Yb2Ni12P7 (P-6) was studied in DFT (r2SCAN), where its enthalpy of formation equals -0.78 eV per atom.
bismuthinite (Bi2S3) (Pnma) was studied in B3LYP, where its calculated minimum direct band gap equals 2.49 eV. When Bi2S3 (Pnma) is measured, the smallest direct gap is 1.7 eV (electrodeposited film).
2-MnP4 was studied in DFT (r2SCAN), where its a equals 5.096 Å, its unit-cell parameter b equals 5.815 Å, its unit cell dimension c equals 5.845 Å, its interaxial angle alpha equals 107.21 °, its angle β between lattice vectors a and c equals 115.88 ° and its lattice angle γ equals 93.74 °. As measured, it has a = 5.861, b = 5.104, c = 5.836 Å (diffraction, on the paper's own axes).
Within r2SCANh, MnO4W (P2/c) (based on the r²SCAN + U crystal structure) is found to have a calculated bandgap energy of 2.97 eV.
Within r2SCAN+U, Ni2O4Si (Fd-3m) is found to have an atomic volume of 9.3 Å^3/atom. Experiment gives Ni2O4Si (Fd-3m) a volume of 9.30 Å³/atom (293 K, diffraction).
Co3Al2Si3O12 (Ia-3d) was studied in optB88-vdW, where its elastic stiffness constant C33 equals 296 GPa, its elastic stiffness constant C44 equals 85.1 GPa and its elastic stiffness constant C66 equals 85.1 GPa.
Within r2SCAN+D3, rocksalt CsF (Fm-3m) is found to have an elastic stiffness constant C33 of 54.9 GPa, an elastic stiffness constant C44 of 7.0 GPa and an elastic stiffness constant C66 of 7.0 GPa. As measured, CsF (Fm-3m) has a C44 of 7.75 GPa (300 K).
A15 Mo3Al (Pm-3n) was studied in PET-OMATPES (a learned potential that was trained on r2SCAN), at its own relaxed structure and not DFT's, where its atomic volume equals 15.2 Å^3/atom.
fluorite CdF2 (Fm-3m) was studied in OFR2 (remark: without LO-TO splitting), where its maximum zone-center phonon frequency (no LO-TO splitting) equals 307 cm⁻¹. As measured, it has a highest zone-centre phonon of 315 cm⁻¹ (300 K, Raman scattering).
Within DFT-PBEsol, β-K2SO4-type O4SeTl2 (remark: it relaxed far from the starting structure) is found to have a G_iso of 7.95 GPa, a tensile modulus (isotropic) of 21.8 GPa, an isotropic Poisson's ratio of 0.369, an elastic stiffness constant C11 of 40.0 GPa, an elastic stiffness constant C12 of 18.4 GPa and an elastic stiffness constant C13 of 21.4 GPa.
Within rVV10, scheelite CaO4W is found to have a bulk elastic modulus of 84 GPa. Experiment gives CaO4W (I41/a) a bulk modulus of 80.54 GPa (tetragonal, 293 K, Hill average of measured adiabatic single-crystal elastic constants).
SrFe2As2 (I4/mmm) was studied in HSE06+D3, where its a equals 3.925 Å and its unit cell dimension c equals 12.670 Å. In the lab, it shows a = 3.924, c = 12.364 Å (diffraction).
Within HSEsol, Ca3Fe2O12Si3 (Ia-3d) is found to have a bulk elastic modulus of 162 GPa. In the lab, Ca3Fe2O12Si3 (Ia-3d) shows a bulk modulus of 158.8 GPa (andradite, 298 K).
Within MS2, pseudobrookite-type MgO5Ti2 is found to have a bulk elastic modulus of 177 GPa. Experimentally, MgO5Ti2 (Cmcm) has a bulk modulus of 158 GPa (karrooite (pseudobrookite type), disordered cations, K' fixed at 4, high-pressure X-ray diffraction).
dolerophanite (Cu2O5S) was studied in revPBE, where its spin magnetic moment of Cu equals 0.53 μ_B. Measurements on it find an ordered moment of 0.86 μB (monoclinic dolerophanite, for Cu, 1.5 K, neutron powder diffraction).
AuIn2 (Fm-3m) (on the r2SCAN structure) was studied in RPA, where its bulk elastic modulus equals 68 GPa.
O3SrZr (Pnma) (single point on the r2SCAN geometry) was studied in G0W0@PBE, where its calculated minimum direct band gap equals 5.75 eV.
Within vdW-DF2, LaNiO2 (P4/mmm) is found to have a calculated bandgap energy of 0.00 eV.
Within revPBE, delafossite CuGaO2 is found to have an enthalpy of formation of -1.18 eV per atom.
Within hybrid DFT (HSE06), black orthorhombic CsI3Pb is found to have a calculated bandgap energy of 2.30 eV.
Within r2SCAN+D3, MgAl2O4 spinel (Fd-3m) is found to have a G_iso of 107 GPa, a tensile modulus (isotropic) of 274 GPa, an isotropic Poisson's ratio of 0.276, an elastic stiffness constant C11 of 287 GPa, an elastic stiffness constant C12 of 163 GPa and an elastic stiffness constant C13 of 163 GPa. In experiments on MgAl2O4 (Fd-3m), the shear modulus is 110 GPa (spinel, 298 K), the Young's modulus is 238 GPa (spinel, ceramic, 298 K), the Poisson's ratio is 0.26 (spinel, polycrystal, 293 K), the C11 is 281.3 GPa (293 K, resonant sphere technique) and the C12 is 153 GPa (spinel, single crystal, 298 K).
Within r2SCAN+D4, hcp Zn (P63/mmc) is found to have a G_iso of 47.0 GPa, a tensile modulus (isotropic) of 119 GPa, an isotropic Poisson's ratio of 0.268, an elastic stiffness constant C11 of 207 GPa, an elastic stiffness constant C12 of 51.8 GPa and an elastic stiffness constant C13 of 70.8 GPa. As measured, it has a shear modulus of 39.4 GPa (polycrystal, 298 K), a Young's modulus of 105 GPa (rolled), a Poisson's ratio of 0.25 (polycrystal, 295 K), a C11 of 163.5 GPa (single crystal), a C12 of 34.2 GPa (hcp, single crystal, 298 K) and a C13 of 48.2 GPa (single crystal).
Within vdW-DF2, Mg2Pb (Fm-3m) is found to have a compressional wave velocity vp of 3.15 km s⁻¹, a transverse sound speed cT of 1.83 km s⁻¹ and a T_Debye of 195 K. Experimentally, it has a Debye temperature of 274 K.
green phase BaCuO5Y2 was studied in revPBE, where its a equals 12.311 Å, its unit-cell parameter b equals 5.733 Å and its unit cell dimension c equals 7.319 Å. Experimentally, BaCuO5Y2 (Pnma) has a = 12.175, b = 5.659, c = 7.129 Å (293 K, diffraction, on the paper's own axes).